- CSi7 (space group P-43m), -4.5% isotropic strain within the (001) plane: CHGNet 0.3.0 (machine-learned potential) elastic strain energy 16.50 meV/atom, average in-plane stress (tensile positive) -3.690 GPa
- BaO6SrZr2 (space group Amm2), -0.5% isotropic strain within the (001) plane: PBE computed electronic band gap 3.20 eV
- AlN2Y (space group R-3m): WC me* 0.31 mₑ
- GeSi (space group P63/mmc): GFN1-xTB (tight binding) mean atomic volume 18.6 Å3/atom
- BInNP (space group P3m1): PBE+D3(BJ) (remark: without LO-TO splitting) maximum zone-center phonon frequency (no LO-TO splitting) 788 cm⁻¹
- SiC (space group P3m1): PBE (remark: without LO-TO splitting) maximum zone-center phonon frequency (no LO-TO splitting) 888 cm⁻¹; vs experiment: SiC (3-layer polytype, F-43m): highest zone-centre phonon 795 cm⁻¹ (Raman)
- AlCu3 (space group P4/mmm), ε_[001] = -4.5%, uniaxial: PBEsol (remark: without LO-TO splitting) maximum zone-center phonon frequency (no LO-TO splitting) 308 cm⁻¹
- N5Sc4Y (space group C2/m), -1% isotropic strain within the (001) plane: PET-OMat-S (machine-learned potential) elastic strain energy 3.237 meV/atom, average in-plane stress (tensile positive) -4.290 GPa